First-principles data

We ran r2SCAN meta-GGA on tetragonal ordered In0.25Ga0.5Al0.25P (P-42m, tetragonal) (remark: without LO-TO splitting) and found that its maximum zone-center phonon frequency (no LO-TO splitting) is 422 1/cm.

When rhombohedral AlLaPtAu (R3m, rhombohedral) is calculated with GGA-PBEsol (remark: without LO-TO splitting), the maximum zone-center phonon frequency (no LO-TO splitting) is 298 1/cm.

When HfPtS4 (P-3m1) is calculated with r²SCAN+D3(BJ) (remark: without LO-TO splitting), the maximum zone-center phonon frequency (no LO-TO splitting) is 343 1/cm.

As measured, unstrained SiC (15R, R3m) has a highest zone-centre phonon of 965 cm⁻¹ (Raman). We ran MACE-MPA-0 (machine-learned potential) on 15R-SiC (R3m) (+1.6% biaxial strain in the (11-20) plane, other dimensions held) (remark: without LO-TO splitting) and found that its maximum zone-center phonon frequency (no LO-TO splitting) is 827 1/cm.

When trigonal ordered In0.25Ga0.75Se0.875S0.125 (P3m1, trigonal) ((0001)-plane biaxial strain: +0.5%) is calculated with rVV10 (remark: without LO-TO splitting), the maximum zone-center phonon frequency (no LO-TO splitting) is 288 1/cm.

We ran GGA-PBEsol on Ta3WCo2 (Fmm2) (+1.5% biaxial strain in the (001) plane) (remark: without LO-TO splitting) and found that its maximum zone-center phonon frequency (no LO-TO splitting) is 337 1/cm.

We ran GGA-PBEsol on trigonal Cd2SnS3 (P-3m1, trigonal) (remark: without LO-TO splitting) and found that its maximum zone-center phonon frequency (no LO-TO splitting) is 252 1/cm.

When Sn2SiGe5 (Cm) (+3% biaxial strain in the (001) plane, other dimensions held) is calculated with GGA-PBEsol (remark: without LO-TO splitting), the maximum zone-center phonon frequency (no LO-TO splitting) is 342 1/cm.

When triclinic PtGe3S4Se2Te2 (P1, triclinic) is calculated with PET-OMat-S+D3(BJ) (machine-learned potential) (remark: without LO-TO splitting), the maximum zone-center phonon frequency (no LO-TO splitting) is 313 1/cm.

When Mg2Al2S3Te2 (P-3m1) is calculated with vdW-DF-cx (remark: without LO-TO splitting), the maximum zone-center phonon frequency (no LO-TO splitting) is 553 1/cm.

When monoclinic LaAgSe2 (P2/m, monoclinic) is calculated with GGA-PBEsol (remark: without LO-TO splitting), the maximum zone-center phonon frequency (no LO-TO splitting) is 180 1/cm.

We ran HSE06 hybrid DFT on monoclinic NaO3 (P21, monoclinic) (under 10 GPa pressure) (remark: without LO-TO splitting) and found that its maximum zone-center phonon frequency (no LO-TO splitting) is 1169 1/cm.

When CdI2-type ZrTe2 (+3% uniaxial strain parallel to [11-20]) is calculated with HSE06+D3(BJ) (remark: without LO-TO splitting), the maximum zone-center phonon frequency (no LO-TO splitting) is 237 1/cm.

When Cd3Zn3S5Te (P3m1) is calculated with GGA-PBEsol (remark: without LO-TO splitting), the maximum zone-center phonon frequency (no LO-TO splitting) is 328 1/cm.

When monoclinic LiVS3 (Cm, monoclinic) is calculated with r2SCAN meta-GGA (remark: without LO-TO splitting), the maximum zone-center phonon frequency (no LO-TO splitting) is 555 1/cm.

When rhombohedral SrPt4O8 (R-3m, rhombohedral) is calculated with GGA-PBEsol (remark: without LO-TO splitting), the maximum zone-center phonon frequency (no LO-TO splitting) is 536 1/cm.

When orthorhombic Ca3Cd2 (Immm, orthorhombic) is calculated with HSE06 hybrid DFT (remark: without LO-TO splitting), the maximum zone-center phonon frequency (no LO-TO splitting) is 177 1/cm.

We ran r2SCAN meta-GGA on CdHg3ZnS5 (R3m) (at 0.5 GPa) (remark: without LO-TO splitting) and found that its maximum zone-center phonon frequency (no LO-TO splitting) is 325 1/cm.

We ran PET-MAD-S 1.6 (machine-learned potential) on AgLa2Zn3Al4 (P-4m2) (remark: without LO-TO splitting) and found that its maximum zone-center phonon frequency (no LO-TO splitting) is 279 1/cm.

We ran GGA-PBEsol on tetragonal MgSe (P42/mnm, tetragonal) (remark: without LO-TO splitting) and found that its maximum zone-center phonon frequency (no LO-TO splitting) is 310 1/cm.

We ran rVV10 on rhombohedral LiYTe2 (R3m, rhombohedral) (remark: without LO-TO splitting) and found that its maximum zone-center phonon frequency (no LO-TO splitting) is 281 1/cm.

When cubic KSrP (F-43m, cubic) is calculated with DFT-LDA (remark: without LO-TO splitting), the maximum zone-center phonon frequency (no LO-TO splitting) is 201 1/cm.

When monoclinic ordered Mg0.75Cd0.25S0.25Se0.25Te0.5 (Cm, monoclinic) (under 3 GPa pressure) is calculated with GGA-PBEsol (remark: without LO-TO splitting), the maximum zone-center phonon frequency (no LO-TO splitting) is 347 1/cm.

We ran r²SCAN+D3(BJ) on HfPtSSe3 (Pm) (remark: without LO-TO splitting) and found that its maximum zone-center phonon frequency (no LO-TO splitting) is 372 1/cm.

Experiment gives WSSe (P3m1) a highest zone-centre phonon of 422 cm⁻¹ (film, 1 layer, 10 K, Raman). We ran SevenNet-0+D3(BJ) (machine-learned potential) on rhombohedral WSSe (R3m, rhombohedral) (remark: without LO-TO splitting) and found that its maximum zone-center phonon frequency (no LO-TO splitting) is 398 1/cm.

When D022 VAl3 is calculated with HISS (remark: without LO-TO splitting), the maximum zone-center phonon frequency (no LO-TO splitting) is 410 1/cm.

We ran r2SCAN meta-GGA on trigonal CsZnGaF6 (P312, trigonal) (remark: without LO-TO splitting) and found that its maximum zone-center phonon frequency (no LO-TO splitting) is 519 1/cm.

When monoclinic ScTaO4 (C2/c, monoclinic) ((001)-plane biaxial strain: -3.6%) is calculated with HSE06 hybrid DFT (remark: without LO-TO splitting), the maximum zone-center phonon frequency (no LO-TO splitting) is 869 1/cm.

When orthorhombic Hf2Ta2CN3 (Pmmm, orthorhombic) is calculated with GGA-PBEsol (remark: without LO-TO splitting), the maximum zone-center phonon frequency (no LO-TO splitting) is 683 1/cm.

When rhombohedral In3As2 (R-3m, rhombohedral) is calculated with r2SCAN meta-GGA (remark: without LO-TO splitting), the maximum zone-center phonon frequency (no LO-TO splitting) is 152 1/cm.

We ran PET-MAD-S 1.6 (machine-learned potential) on trigonal SnGeSi4 (P3m1, trigonal) (+0.8% uniaxial strain parallel to [0001]) (remark: without LO-TO splitting) and found that its maximum zone-center phonon frequency (no LO-TO splitting) is 492 1/cm.

Experimentally, Mg2Si (Fm-3m) has a highest zone-centre phonon of 266.9 cm⁻¹ (300 K, infrared-active TO mode). When Mg2Si (Fm-3m) is calculated with WC (remark: without LO-TO splitting), the maximum zone-center phonon frequency (no LO-TO splitting) is 279 1/cm.